Simulation summary

Q: What does AM05 give for SrRuO<sub>3</sub> (space group I4/mcm) (-1.2% axial strain in the [100] direction)?
A: The total magnetic moment per atom is 0.31 μ_B/atom.
Measurements on SrRuO3 (Pnma) find a net moment of 0.324 μB/atom (roughly, extrapolated to 0 K, by SQUID magnetometry, on a single crystal).

Q: What does HSE give for CuAlCr4S8 (space group F-43m) (+2% biaxial strain in the (111) plane)?
A: The total magnetic moment per atom is 0.86 μ_B/atom.

Q: What does PBE+U give for Sr3VSn2O9 (space group C2/c)?
A: The total magnetic moment per atom is 0.07 μ_B/atom.

Q: What does GGA-PBE give for FeCoNi (space group P2/m) (+1.6% uniaxial strain along [001])?
A: The total magnetic moment per atom is 1.64 μ_B/atom.
In the lab, unstrained Fe0.333Co0.333Ni0.333 (alloy, Fm-3m) shows a saturation moment per atom of 1.702 μB (5 K, SQUID magnetometry).

Task: estimate the r²SCAN result for MnFePtNi<sub>9</sub> (space group P4mm).
Answer: total magnetic moment per atom 1.14 μ_B/atom

Task: estimate the GGA-PBE result for Ni (space group Fm-3m).
Answer: total magnetic moment per atom 0.61 μ_B/atom
In experiments on Ni (Fm-3m), the saturation moment per atom is 0.606 μB (fcc, 0 K).

Task: estimate the vdW-DF result for tetragonal F7 K2 Mn2 Rb1 (space group No. 139) (+0.5% biaxial strain in the (001) plane) (remark: not the ground state).
Answer: total magnetic moment per atom 0.83 μ_B/atom

Q: What does GGA-PBEsol give for Pd<sub>2</sub>MgNiO<sub>4</sub> (space group C2/m)?
A: The total magnetic moment per atom is 0.00 μ_B/atom.

Q: What does GGA-PBEsol give for β-Co?
A: The total magnetic moment per atom is 1.58 μ_B/atom.
In the lab, Co (Fm-3m) shows a saturation moment per atom of 1.7 μB (fcc, bulk phase value).

Task: estimate the GGA-PBEsol result for VNbO4 (space group Cmmm).
Answer: total magnetic moment per atom 0.30 μ_B/atom

Q: What does DFT-LDA give for CoAgAl<sub>2</sub> (space group P4/mmm) (ferromagnetic)?
A: The total magnetic moment per atom is 0.09 μ_B/atom.

Task: estimate the WC result for SbCrN (space group P4/nmm).
Answer: total magnetic moment per atom 0.04 μ_B/atom

Task: estimate the WC result for Zr2Ti2CrN5 (space group Immm) (+4.5% uniaxial strain along [100]).
Answer: total magnetic moment per atom 0.26 μ_B/atom

Q: What does GGA-PBE give for a sheet of IrRuCl6 (+2% uniaxial strain along a shortest lattice vector)?
A: The total magnetic moment per atom is 0.12 μ_B/atom.

Task: estimate the GGA-PBE result for Mn<sub>2</sub>PdZn (space group P4/mmm).
Answer: total magnetic moment per atom 0.00 μ_B/atom

Q: What does GGA-PBEsol give for Fe<sub>2</sub>Ni (space group Cmcm)?
A: The total magnetic moment per atom is 1.96 μ_B/atom.

Task: estimate the GGA-PBEsol result for CrCo2Al (space group Fm-3m) (+1.5% biaxial strain in the (111) plane, other dimensions held).
Answer: total magnetic moment per atom 0.75 μ_B/atom
In the lab, unstrained CrCo2Al (Fm-3m) shows a saturation moment per atom of 0.388 μB.

Q: What does HSE give for FeTe (space group P63/mmc) (remark: not the ground state)?
A: The total magnetic moment per atom is 0.00 μ_B/atom.

Q: What does GGA-PBE give for PdNi2 (space group I4/mmm) (spins alternating (110) planes)?
A: The total magnetic moment per atom is 0.00 μ_B/atom.

Q: What does GGA-PBEsol give for FeAu<sub>7</sub> (space group I4/mmm) (+1% axial strain in the [110] direction)?
A: The total magnetic moment per atom is 0.00 μ_B/atom.

Q: What does GGA-PBE give for MnFe<sub>2</sub>Ni<sub>9</sub> (space group P-3m1) ((0001) biaxial strain, ε = +1.5%)?
A: The total magnetic moment per atom is 1.22 μ_B/atom.

Task: estimate the GGA-PBE result for MoReTe<sub>4</sub> (space group P-6m2).
Answer: total magnetic moment per atom 0.10 μ_B/atom

Q: What does rSCAN give for L10 FeNi (+2% (001) biaxial strain, out-of-plane dimension fixed)?
A: The total magnetic moment per atom is 1.77 μ_B/atom.
Measurements on unstrained FeNi (alloy, Fm-3m) find a saturation moment per atom of 1.64 μB (magnetic induction).

Task: estimate the BLYP result for AuMn (space group Pm-3m) (remark: not the ground state).
Answer: total magnetic moment per atom 2.08 μ_B/atom